Within EAM (force field), ordered Mo<sub>0.25</sub>W<sub>0.75</sub> [No. 71] is found to have a cell volume per atom of 15.9 Å³/atom.
LaAuZn3 [I4mm] was studied in PBEsol, where its cell volume per atom equals 19.5 Å³/atom.
TiPtSTe3 [Pm] was studied in r2SCAN+D3(BJ), where its cell volume per atom equals 24.9 Å³/atom.
ZrV<sub>5</sub>N<sub>6</sub> [No. 164] was studied in PBEsol, where its cell volume per atom equals 9.0 Å³/atom.
ordered AlP<sub>0.5</sub>Sb<sub>0.5</sub> [No. 26] (at 2 GPa) was studied in PET-MAD-S 1.6 (machine-learned potential), where its cell volume per atom equals 24.0 Å³/atom.
Within r2SCAN+D3(BJ), ClF<sub>5</sub> [No. 36] is found to have a cell volume per atom of 13.9 Å³/atom.
Within optPBE-vdW, Y<sub>3</sub>C<sub>2</sub> [No. 12] is found to have a cell volume per atom of 21.0 Å³/atom.
CsKAgAs [No. 40] was studied in HSE06, where its cell volume per atom equals 34.5 Å³/atom.
ordered LaSn<sub>0.25</sub>Ge<sub>0.75</sub> [No. 8] ((010) plane strained biaxially by -3%) was studied in PBEsol, where its cell volume per atom equals 26.3 Å³/atom.
SrNbO<sub>2</sub> [No. 166] was studied in r2SCAN, where its cell volume per atom equals 13.2 Å³/atom.
Within HSE06, quaternary Heusler MnCoNiSn is found to have a cell volume per atom of 14.1 Å³/atom.
Within LDA, CuLi [Pm-3m] is found to have a cell volume per atom of 11.3 Å³/atom.
Rb<sub>2</sub>Sb<sub>2</sub>STe<sub>3</sub> [No. 1] was studied in r2SCAN, where its cell volume per atom equals 41.3 Å³/atom.
MgCdSeS [Pmm2] (-0.75% biaxial strain in the (001) plane) was studied in HSE06, where its cell volume per atom equals 20.2 Å³/atom.
Within PBEsol, In2GaPSb2 [Cm] is found to have a cell volume per atom of 29.2 Å³/atom.
Within PBEsol, CrVO4-type InVO<sub>4</sub> ((100) plane strained biaxially by +1.5%) is found to have a cell volume per atom of 13.8 Å³/atom. When unstrained InVO4 (Cmcm) is measured, the volume is 13.53 Å³/atom (diffraction).
Li<sub>2</sub>CdSiSe<sub>2</sub>Te<sub>2</sub> [No. 5] was studied in AM05, where its cell volume per atom equals 26.8 Å³/atom.
SnMoTe<sub>4</sub> [No. 59] was studied in SCAN+rVV10, where its cell volume per atom equals 28.7 Å³/atom.
Within r2SCAN, Si<sub>4</sub>C<sub>3</sub>Ge [No. 121] (ε_[001] = -0.8%, uniaxial) is found to have a cell volume per atom of 12.5 Å³/atom.
HfMoCN [No. 157] was studied in PBEsol, where its cell volume per atom equals 11.7 Å³/atom.
Within r2SCAN, Mg<sub>2</sub>Zn<sub>4</sub>S<sub>5</sub>Se [No. 156] is found to have a cell volume per atom of 21.1 Å³/atom.
Within MACE-MPA-0 (machine-learned potential), YPdHgGe<sub>2</sub> [No. 119] is found to have a cell volume per atom of 20.3 Å³/atom.
ScZrGa [P4/nmm] was studied in PBEsol, where its cell volume per atom equals 19.9 Å³/atom.
LaNbSe4 [P2/c] was studied in PBEsol, where its cell volume per atom equals 25.8 Å³/atom.
Within r2SCAN, 1T-PdSe<sub>2</sub> is found to have a cell volume per atom of 20.5 Å³/atom. Experimentally, PdSe2 (Pbca) has a volume of 21.20 Å³/atom (diffraction).
Zr<sub>2</sub>PdN [No. 194] was studied in mBEEF, where its cell volume per atom equals 15.6 Å³/atom.
Within HSE06, CoNiCu [No. 107] is found to have a cell volume per atom of 11.6 Å³/atom.
Li<sub>3</sub>BiTe<sub>4</sub> [No. 65] was studied in HSE06, where its cell volume per atom equals 26.0 Å³/atom.
Within r2SCAN, Ga3AlP4 [Pmm2] is found to have a cell volume per atom of 20.3 Å³/atom.
Within PBE0-1/3, AlB<sub>2</sub>P<sub>3</sub> [No. 156] is found to have a cell volume per atom of 14.2 Å³/atom.
Within r2SCAN, InGa<sub>2</sub>BSb<sub>3</sub>P [No. 8] ((010) plane strained biaxially by +2%) is found to have a cell volume per atom of 25.9 Å³/atom.
In<sub>3</sub>SbTe<sub>2</sub> [No. 71] (at 1.5 GPa) was studied in PBEsol, where its cell volume per atom equals 27.7 Å³/atom.